Simulation summary

- shandite-type Sn2Ni3S2: DFT (LDA) volume 15.4 Å³ per atom; vs measured: volume = 16.19 Å³/atom (diffraction)
- cubic calcium ruthenium trioxide (space group Pm-3m, #221), keeping the SrRuO3 lattice: optB88-vdW density of states within about 0.2 eV of the Fermi level 0.453 states/eV per atom, spin polarisation near the Fermi level -3.70 %, largest spin moment on one atom 1.310 μB
- monoclinic Al4B3P7 (space group Cm, #8): PET-OMat-S+D3(BJ) (machine-learned potential) (remark: without LO-TO splitting) highest zone-center phonon 717 cm⁻¹
- cubic CuRuTaTi (space group F-43m, #216), at 2 GPa: MACE-MPA-0 (machine-learned potential) volume 15.0 Å³ per atom
- tin(II) oxide, two-dimensional structure, biaxial in-plane strain ε = +1.5%: DFT-PBE mean distance to the nearest neighbour 2.272 Å, height between the outermost atoms 2.321 Å, shortest distance from O to its first shell of neighbours 2.272 Å, longest distance from O to its first shell of neighbours 2.272 Å
- orthorhombic Cr3SiO8 (space group Pmmm, #47), +1.6% uniaxial strain parallel to [001]: DFT-PBEsol density of states within about 0.4 eV of the Fermi level 0.335 states/eV per atom, spin polarisation near the Fermi level 98.16 %, largest spin moment on one atom 2.120 μB
- Ge2Fe2O5 (space group P-3m1): rev-vdW-DF2 density of states within about 0.2 eV of the Fermi level 0.634 states/eV per atom, spin polarisation near the Fermi level -36.02 %, largest spin moment on one atom 3.134 μB
- Y2Mn2O7 (space group Fd-3m), no spin: PBEsol+U (remark: doubtful: it includes the strain energy of another functional's geometry) energy relative to the ferromagnetic start 2974 meV per Mn atom